Simulation summary

compound & space group & functional & formation energy [eV per atom] & experiment \\
\hline
Be2B2O5 & Cc & DFT-r2SCAN & -2.68 & - \\
MgCd₃Si₄P₈ & Cc & HSEsol & -0.32 & - \\
Cs₂SnSiTe₄ & P2₁/c & r²SCAN+rVV10 & -0.72 & - \\
K₈Bi₃Ta₅O₂₄ & Pm3̄m & DFT-HSE06 & -2.09 & - \\
CoZnInGa & P4₂nm & DFT-r2SCAN & -0.06 & - \\
GeTe & P63mc & r²SCAN+D4 & -0.01 & GeTe (R3m): formation enthalpy = -49.5 kJ/mol (powder, 298 K) \\
lanthanum(III) tungstate & P4̄2₁m & r²SCAN0 & -2.81 & La2W3O12 (C2/c): formation enthalpy = -4540 kJ/mol \\
LiCa4GaAs4 & P21 & DFT-HSE06 & -1.13 & - \\